Simulation summary

Crystal & Symmetry & Theory & Remark & Magnetization M [Bohr magnetons per atom] & experiment \\
\hline
tetragonal AgBiF$_4$ & P4/mmm & r2SCAN0 & - & 0.00 & - \\
NiGaS2Cl & R3m & r2SCAN+rVV10 & the magnetic order is undecided & 0.00 & - \\
monoclinic PaTe$_3$ & P2$_1$/m & vdW-DF-cx & - & 0.00 & - \\
orthorhombic AgBeAlTe$_3$ & C222$_1$ & r2SCAN+rVV10 & - & 0.00 & - \\
DyOCl & R-3m & r²SCAN & 4f moments left out & 0.00 & DyOCl (tetragonal PbFCl-type, P4/nmm): saturation moment per atom 3.067 μB (single crystal, in a saturating field, along a, 2 K, magnetometry) \\
TaNbV16N18 & P-6m2 & GGA-PBEsol & - & 0.00 & - \\
triclinic NaSi$_6$N$_4$ & P1 & r²SCAN & - & 0.00 & - \\
rhombohedral ZrInB & R-3m & r²SCAN & - & 0.00 & - \\
CoPd4B & I4/m & r²SCAN & the magnetic order is undecided & 0.32 & - \\
rhombohedral Ca$_5$Ni$_6$Rh$_6$Ga$_7$ & R-3m & r²SCAN & - & 0.00 & - \\
tetragonal Ni$_2$CuAl & I4/mmm & r²SCAN & - & 0.00 & - \\
LaRuIrSi2 & I-4m2 & r²SCAN & - & 0.00 & - \\
orthorhombic IrOs$_2$O$_6$ & Pnnm & r²SCAN & the magnetic order is undecided & 0.00 & - \\
tetragonal ZrZnGa$_2$ & P4$_2$/mmc & r²SCAN & - & 0.00 & - \\
orthorhombic CuCoVO$_4$ & Cmcm & r2SCAN+U & the magnetic order is undecided & 0.43 & - \\
tetragonal W$_2$Cu & I4/mcm & r²SCAN & - & 0.00 & - \\
orthorhombic Zr$_{30}$In$_4$BCBi$_{18}$ & Pmc2$_1$ & r²SCAN & - & 0.00 & - \\
trigonal lanthanum monoxide & P3m1 & r2SCAN+rVV10 & the magnetic order is undecided & 0.04 & - \\
orthorhombic Ni$_2$AlB$_2$ & Cmmm & r²SCAN & - & 0.00 & - \\
orthorhombic BaLuGaO$_4$ & Pnma & r2SCAN+rVV10 & - & 0.00 & - \\
CsLi3Ba4As3 & P-6m2 & r2SCAN+rVV10 & the magnetic order is undecided & 0.05 & - \\
rhombohedral PtTe & R-3m & rev-vdW-DF2 & - & 0.00 & - \\
half-Heusler MgAuSn & - & r²SCAN & - & 0.00 & - \\
hexagonal Li$_2$CaO$_2$ & P6$_3$/mmc & r2SCAN+rVV10 & - & 0.00 & - \\
orthorhombic ZrZnAsN & Pmmn & r²SCAN & - & 0.00 & - \\
monoclinic Hg$_3$Zn$_7$Si$_{10}$As$_{20}$ & C2 & r²SCAN & - & 0.00 & - \\
orthorhombic KCuNpS$_3$ & Cmcm & HSE & the magnetic order is undecided & 0.50 & - \\
monoclinic Ta$_8$SeS & C2/m & r²SCAN & - & 0.00 & - \\
monoclinic LiHf$_2$Ti$_4$C$_3$S$_6$ & C2/m & r²SCAN & - & 0.00 & - \\
MgB & R-3m & r²SCAN & - & 0.00 & - \\
ZnNiP2S6 & P2/m & r2SCAN+rVV10 & - & 0.00 & - \\
orthorhombic Ba$_6$La$_3$Cu$_6$Ta$_3$O$_{25}$ & Cmmm & r²SCAN & - & 0.00 & - \\